First-principles data

SCAN run on C54 titanium digermanide finished: D(E) averaged from about 0.2 eV below to about 0.2 eV above EF = 0.341 states/eV per atom
GGA-PBEsol run on Hf₃Ni₂Cu (space group P4/mmm, #123) finished: D(E) averaged from about 0.2 eV below to about 0.2 eV above EF = 0.986 states/eV per atom, Voigt–Reuss–Hill shear modulus = 39.99 GPa, polycrystalline Young's modulus (Hill) = 110.6 GPa, C11 = 201.2 GPa, C12 = 135.4 GPa, C13 = 136.5 GPa
GFN1-xTB (tight binding) run on BP (space group R-3m) finished: atomic volume = 12.1 Å3/atom; vs measured: BP (F-43m): volume 11.77 Å³/atom (diffraction)
r²SCAN run on Cu2ZnPbSe4 (space group I-42m) finished: D(E) averaged from about 0.2 eV below to about 0.2 eV above EF = 0.278 states/eV per atom
WC run on Cs₂PdS₂ (space group Immm, #71) finished: atomic volume = 28.0 Å3/atom
r²SCAN run on CaZn₃SeTe₃ (space group R3m, #160), under biaxial strain of +1.6% in the (0001) plane, other dimensions fixed (remark: without LO-TO splitting) finished: highest-frequency Γ mode without LO–TO splitting = 223 1/cm
GGA-PBEsol run on RbNa₂YCl₆ (space group R3, #146) finished: Debye temperature from elastic wave velocities = 176.2 K
r²SCAN run on ZnGaAlSeTe₃ (space group P1, #1) finished: me* = 0.41 mₑ